First-principles data

r2SCAN+rVV10 predicts that Pb2ZnO2Cl2 (space group C2/m) has a cell parameter a of 11.50 angstrom, a b-axis lattice constant of 3.790 angstrom, a c of 7.483 angstrom, a density of 6.987 g/cm3, a mean nearest-neighbour (NN) spacing of 2.246 angstrom and a β (conventional cell) of 121.9 °.
DFT (r2SCAN) gives SrHg2Ga2 (space group P4/nmm) (-2% equibiaxial strain in (110)) a cell parameter a of 4.565 angstrom, a c of 11.21 angstrom, a density of 8.941 g/cm3, a mean nearest-neighbour (NN) spacing of 2.814 angstrom, a smallest first-neighbour distance of gallium of 2.596 angstrom and a longest Ga bond length in the first coordination shell of 2.741 angstrom.
DFT (r2SCAN) predicts that HfAu2 (space group I4/mmm) has a cell parameter a of 3.550 angstrom, a c of 8.696 angstrom, a density of 17.34 g/cm3 and a mean nearest-neighbour (NN) spacing of 2.896 angstrom. In the lab, it shows a = 3.52 Å (MoSi2 type).
hybrid DFT (HSE06) predicts that La4Ti3O12 (space group R-3) has a cell parameter a of 5.545 angstrom, a c of 26.16 angstrom, a density of 6.373 g/cm3 and a mean nearest-neighbour (NN) spacing of 2.012 angstrom. When it is measured, a = 5.561, c = 26.24 Å (neutron powder diffraction refinement).
r2SCAN+D3(BJ) gives NbPt3S3Se5 (space group P3m1) (+1.5% uniaxial strain along [0001]) a cell parameter a of 3.593 angstrom, a c of 22.51 angstrom, a density of 7.717 g/cm3, a mean nearest-neighbour (NN) spacing of 2.479 angstrom, a smallest first-neighbour distance of sulfur of 2.409 angstrom and a longest S bond length in the first coordination shell of 2.410 angstrom.
hybrid DFT (HSE06) gives NaMg2AlSeS3 (space group Cm) a cell parameter a of 8.499 angstrom, a b-axis lattice constant of 8.568 angstrom, a c of 6.636 angstrom, a density of 2.413 g/cm3, a mean nearest-neighbour (NN) spacing of 2.378 angstrom and a β (conventional cell) of 128.8 °.
hybrid DFT (HSE06) gives Sc4TeSe5 (space group C2) (under uniaxial strain of +2.4% in the [100] direction) a cell parameter a of 12.14 angstrom, a b-axis lattice constant of 6.788 angstrom, a c of 7.488 angstrom, a density of 4.580 g/cm3, a mean nearest-neighbour (NN) spacing of 2.697 angstrom and a smallest first-neighbour distance of tellurium of 2.861 angstrom.
DFT (PBEsol) gives MgLa3Ce3Sn (space group P-4m2) a cell parameter a of 4.865 angstrom, a c of 9.587 angstrom, a density of 7.172 g/cm3, a mean nearest-neighbour (NN) spacing of 3.401 angstrom, a smallest first-neighbour distance of cerium of 3.386 angstrom and a longest Ce bond length in the first coordination shell of 3.444 angstrom.
DFT (PBEsol) gives MnFe2Co4Pt2 (space group P3m1) (-2% equibiaxial strain in (0001)) a cell parameter a of 2.564 angstrom, a c of 18.60 angstrom, a density of 12.43 g/cm3, a mean nearest-neighbour (NN) spacing of 2.465 angstrom, a smallest first-neighbour distance of iron of 2.451 angstrom and a longest Fe bond length in the first coordination shell of 2.666 angstrom.
DFT (r2SCAN) gives Mg4Hg2STe5 (space group P3m1) (3 GPa) a cell parameter a of 4.102 angstrom, a c of 20.23 angstrom, a density of 6.580 g/cm3, a mean nearest-neighbour (NN) spacing of 2.867 angstrom, a smallest first-neighbour distance of tellurium of 2.900 angstrom and a longest Te bond length in the first coordination shell of 3.021 angstrom.
hybrid DFT (HSE06) gives BaBi2Al2O7 (space group R32) (under uniaxial strain of -1% in the [0001] direction) a cell parameter a of 5.534 angstrom, a c of 24.02 angstrom, a density of 5.640 g/cm3, a mean nearest-neighbour (NN) spacing of 1.889 angstrom, a smallest first-neighbour distance of aluminum of 1.735 angstrom and a longest Al bond length in the first coordination shell of 1.765 angstrom.
DFT (PBEsol) predicts that RbLiRhF6 (space group P312) has a cell parameter a of 5.253 angstrom, a c of 6.118 angstrom, a density of 3.512 g/cm3 and a mean nearest-neighbour (NN) spacing of 2.028 angstrom.
DFT (r2SCAN) predicts that Zr12AlGaO2 (space group R-3) has a cell parameter a of 8.476 angstrom, a c of 15.24 angstrom, a density of 6.429 g/cm3, a mean nearest-neighbour (NN) spacing of 2.370 angstrom, a smallest first-neighbour distance of oxygen of 2.270 angstrom and a longest O bond length in the first coordination shell of 2.273 angstrom.
DFT (PBEsol) gives Zn4SSe2Te (space group Pmm2) (4 GPa) a cell parameter a of 3.946 angstrom, a b-axis lattice constant of 7.908 angstrom, a c of 5.536 angstrom, a density of 5.566 g/cm3, a mean nearest-neighbour (NN) spacing of 2.364 angstrom and a smallest first-neighbour distance of selenium of 2.398 angstrom.
DFT (r2SCAN) gives SnGe3Si6 (space group R3m) a cell parameter a of 3.974 angstrom, a c of 48.78 angstrom, a density of 3.772 g/cm3 and a mean nearest-neighbour (NN) spacing of 2.398 angstrom.
DFT (PBEsol) predicts that Fe2InGa3Se8 (space group C2) (spin polarisation off) has a cell parameter a of 7.695 angstrom, a b-axis lattice constant of 11.18 angstrom, a c of 7.703 angstrom, a density of 5.348 g/cm3 and a mean nearest-neighbour (NN) spacing of 2.333 angstrom.
hybrid DFT (HSE06) predicts that Pb4MnSe2Te3 (space group I4mm) (remark: not the ground state) has a cell parameter a of 4.451 angstrom, a c of 31.31 angstrom, a density of 7.625 g/cm3, a mean nearest-neighbour (NN) spacing of 2.976 angstrom, a smallest first-neighbour distance of manganese of 2.648 angstrom and a longest Mn bond length in the first coordination shell of 3.156 angstrom.
r2SCAN+rVV10 predicts that C14H24N2NiO15P4 (space group C2/c) (1 GPa) has a cell parameter a of 18.53 angstrom, a b-axis lattice constant of 17.25 angstrom, a c of 7.034 angstrom, a density of 2.023 g/cm3, a mean nearest-neighbour (NN) spacing of 1.170 angstrom and a smallest first-neighbour distance of nitrogen of 1.331 angstrom.
r2SCAN+rVV10 predicts that SnZnSe2 (space group P3m1) has a cell parameter a of 3.993 angstrom, a c of 15.94 angstrom, a density of 5.161 g/cm3 and a mean nearest-neighbour (NN) spacing of 2.551 angstrom.
hybrid DFT (HSE06) predicts that SrS (space group Pm-3m) has a cell parameter a of 3.645 angstrom, a density of 4.104 g/cm3, a mean nearest-neighbour (NN) spacing of 3.157 angstrom, a smallest first-neighbour distance of strontium of 3.157 angstrom and a longest Sr bond length in the first coordination shell of 3.157 angstrom. In experiments on SrS (cubic, Fm-3m), the density is 3.7 g/cm³ (288 K).
DFT (PBEsol) predicts that CrTi2HfN4 (space group Cmmm) has a cell parameter a of 5.918 angstrom, a b-axis lattice constant of 8.479 angstrom, a c of 3.048 angstrom, a density of 8.299 g/cm3, a mean nearest-neighbour (NN) spacing of 2.098 angstrom and a smallest first-neighbour distance of titanium of 2.121 angstrom.
hybrid DFT (HSE06) gives AgGa2PSe2 (space group I-4m2) a cell parameter a of 3.921 angstrom, a c of 18.29 angstrom, a density of 5.154 g/cm3, a mean nearest-neighbour (NN) spacing of 2.441 angstrom, a smallest first-neighbour distance of phosphorus of 2.374 angstrom and a longest P bond length in the first coordination shell of 2.374 angstrom.
r2SCAN+D3(BJ) predicts that Hf2Zr2S5Te3 (space group Pm) (-3.6% uniaxial strain along [001]) has a cell parameter a of 6.514 angstrom, a b-axis lattice constant of 3.761 angstrom, a c of 12.56 angstrom, a density of 5.875 g/cm3, a mean nearest-neighbour (NN) spacing of 2.609 angstrom and a smallest first-neighbour distance of hafnium of 2.501 angstrom.
DFT (r2SCAN) predicts that Hf3Zr2TaN6 (space group P3m1) has a cell parameter a of 3.123 angstrom, a c of 16.42 angstrom, a density of 11.77 g/cm3 and a mean nearest-neighbour (NN) spacing of 2.242 angstrom.